DFT results

r²SCAN+rVV10 gives HfSTe [C2/m] an average DOS within approximately ±0.4 eV of the Fermi level of 0.131 states/eV per atom.
DFT-LDA predicts that PdNiTe2Se2 [P2/m] (1 + 1 superlattice) has an average DOS within approximately ±0.4 eV of the Fermi level of 0.481 states/eV per atom.
DFT (PBE) gives tetragonal Ba$_{2}$NbTiO$_{6}$ [P4/mmm, tetragonal] an average DOS within approximately ±0.4 eV of the Fermi level of 0.203 states/eV per atom.
PBEsol+D3(BJ) gives rhombohedral YbTlSSe [R3m, rhombohedral] (remark: doubtful) an average DOS within approximately ±0.4 eV of the Fermi level of 0.556 states/eV per atom.
PBE+D3(BJ) gives ZrSnS2TeSe [P3m1] (1 + 1 superlattice) an average DOS within approximately ±0.4 eV of the Fermi level of 0.295 states/eV per atom.
DFT (PBEsol) predicts that tetragonal FeCo$_{2}$Mn [P4/mmm, tetragonal] (remark: doubtful) has an average DOS within approximately ±0.4 eV of the Fermi level of 1.084 states/eV per atom, a spin polarization near the Fermi level of -26.97 % and a largest local magnetic moment (spin contribution) of 2.524 μB.
DFT (PBEsol) predicts that TiZrSi [Cmcm] has an average DOS within approximately ±0.4 eV of the Fermi level of 1.102 states/eV per atom.
RPBE gives hexagonal Li$_{2}$Ag$_{3}$Au$_{3}$ [P$\bar{6}$m2, hexagonal] (1 + 1 superlattice) an average DOS within approximately ±0.4 eV of the Fermi level of 0.263 states/eV per atom.
DFT (PBE) predicts that Zr4CN3 [C2/m] has an average DOS within approximately ±0.4 eV of the Fermi level of 0.295 states/eV per atom.
DFT (PBEsol) predicts that tetragonal TiNbCu$_{2}$Al$_{4}$ [P$\bar{4}$m2, tetragonal] has an average DOS within approximately ±0.4 eV of the Fermi level of 0.746 states/eV per atom.
LAK predicts that orthorhombic In$_{2}$AlGaN$_{2}$As$_{2}$ [Pmm2, orthorhombic] (1 + 1 superlattice) has an average DOS within approximately ±0.4 eV of the Fermi level of 0.207 states/eV per atom.
LAK predicts that orthorhombic SrPdPt [Imma, orthorhombic] (1 + 1 superlattice) has an average DOS within approximately ±0.4 eV of the Fermi level of 0.442 states/eV per atom.
optB88-vdW predicts that orthorhombic Ba$_{3}$SrBiSb [Imm2, orthorhombic] (1 + 1 superlattice) has an average DOS within approximately ±0.4 eV of the Fermi level of 0.437 states/eV per atom, a G$_{Hill}$ of 14.87 GPa, a VRH-averaged elastic modulus E of 37.33 GPa and a largest normal-mode wavenumber at the simulation cell's Brillouin-zone center of 114.2 cm⁻¹.
RPBE gives Heusler Co$_{2}$MnSb [Fm$\bar{3}$m, cubic] an average DOS within approximately ±0.4 eV of the Fermi level of 0.423 states/eV per atom, a spin polarization near the Fermi level of 14.73 % and a largest local magnetic moment (spin contribution) of 3.403 μB.
r2SCAN meta-GGA predicts that ZrWGe2Si2 [Amm2] has an average DOS within approximately ±0.4 eV of the Fermi level of 0.326 states/eV per atom.
WC predicts that rhombohedral MnCoRu$_{2}$O$_{6}$ [R3, rhombohedral] (1 + 1 superlattice) (remark: not the ground state) has an average DOS within approximately ±0.4 eV of the Fermi level of 0.807 states/eV per atom, a spin polarization near the Fermi level of -7.17 % and a largest local magnetic moment (spin contribution) of 2.772 μB.
DFT-LDA predicts that MnCdPI [P3m1] has an average DOS within approximately ±0.4 eV of the Fermi level of 0.552 states/eV per atom, a spin polarization near the Fermi level of -11.55 % and a largest local magnetic moment (spin contribution) of 3.458 μB.
WC predicts that BaAl4 [I4/mmm] has an average DOS within approximately ±0.4 eV of the Fermi level of 0.288 states/eV per atom.
DFT (PBEsol) predicts that tetragonal AlZnFe$_{2}$Co$_{4}$ [P4/mmm, tetragonal] (2 + 2 superlattice) has an average DOS within approximately ±0.4 eV of the Fermi level of 0.681 states/eV per atom, a spin polarization near the Fermi level of -23.30 % and a largest local magnetic moment (spin contribution) of 2.699 μB.
DFT-LDA predicts that CoNiSi2Ge2 [R-3m] (2 + 2 superlattice) has an average DOS within approximately ±0.4 eV of the Fermi level of 0.254 states/eV per atom.
optB88-vdW gives ZrTaCP [P4/mmm] an average DOS within approximately ±0.4 eV of the Fermi level of 0.403 states/eV per atom.
DFT (PBEsol) gives tetragonal LiMgBi [P4/nmm, tetragonal] an average DOS within approximately ±0.4 eV of the Fermi level of 0.201 states/eV per atom.
DFT (PBE) predicts that tetragonal SrCoO$_{2}$ [P4/mmm, tetragonal] has an average DOS within approximately ±0.4 eV of the Fermi level of 0.645 states/eV per atom, a spin polarization near the Fermi level of -73.14 % and a largest local magnetic moment (spin contribution) of 1.824 μB.
DFT-LDA gives molybdenum an average DOS within approximately ±0.4 eV of the Fermi level of 0.641 states/eV per atom, a Drude plasma energy ħω_p averaged over directions of 8.892 eV and a ρ × λ (directional average) of 5.800 10⁻¹⁶ Ω m². Measurements on Mo (Im-3m) find a plasma energy of 5.78 eV (from infrared Drude fit, optical). Measurements on Mo (Im-3m) find a product of resistivity and mean free path of 7.7 10⁻¹⁶ Ω m² (film, 295 K, by Fuchs' model, Fuchs-Sondheimer fit of resistivity against thickness).